Calculated properties

ZrIr in Cmcm, no spin
functional: r²SCAN
cell volume per atom: 18.2 A^3/atom
expt.: ZrIr (Pm-3m): volume 18.26 Å³/atom (diffraction)

alpha-Bi2O3 in P21/c
functional: HSE
magnetic moment: 0.00 μB/atom